Simulation summary

monoclinic MgCdZnO3 (P21/m, monoclinic), Au_Cd center, 1 in 4 | LDA | calculated width of the largest electronic gap close to EF: 0.284 eV | calculated highest occupied to lowest unoccupied eigenvalue gap: 0.000 eV
orthorhombic Ge4Si (Imm2, orthorhombic), neutral Ge_i center, 30-atom cell | PBEsol | calculated width of the largest electronic gap close to EF: 0.233 eV | calculated highest occupied to lowest unoccupied eigenvalue gap: 0.000 eV; vs experiment: undoped Ge0.8Si0.2 (diamond, random alloy, Fd-3m): band gap 0.85 eV (300 K)
trigonal K3TaSb2O9 (P-3m1, trigonal), neutral V_O center (next to 1 Sb and 1 Ta), 30-atom cell | mBJ | calculated width of the largest electronic gap close to EF: 1.628 eV | calculated highest occupied to lowest unoccupied eigenvalue gap: 1.628 eV
monoclinic Cd5HgS6 (Pm, monoclinic) | LDA | calculated width of the largest electronic gap close to EF: 0.504 eV | calculated highest occupied to lowest unoccupied eigenvalue gap: 0.504 eV
WS2, As substituting for S in a sheet, 12.5% As | RPBE | calculated width of the largest electronic gap close to EF: 1.495 eV | calculated highest occupied to lowest unoccupied eigenvalue gap: 0.000 eV
monoclinic In2GaAl2P5 (Cm, monoclinic), neutral In_Al center (site 1 of 2), 30-atom cell | HSE06@PBE | calculated width of the largest electronic gap close to EF: 2.163 eV | calculated highest occupied to lowest unoccupied eigenvalue gap: 2.163 eV
monoclinic lanthanum disilicate (P21/m, monoclinic), Bi_Si center (site 2 of 2), 25% Bi | r2SCAN | calculated width of the largest electronic gap close to EF: 2.651 eV | calculated highest occupied to lowest unoccupied eigenvalue gap: 0.680 eV
wurtzite GaP (P63mc) | PBE | calculated width of the largest electronic gap close to EF: 1.505 eV | calculated highest occupied to lowest unoccupied eigenvalue gap: 1.505 eV; vs experiment: GaP (P63mc): band gap 2.19 eV (nanostructure, film, 10 K, photoluminescence excitation)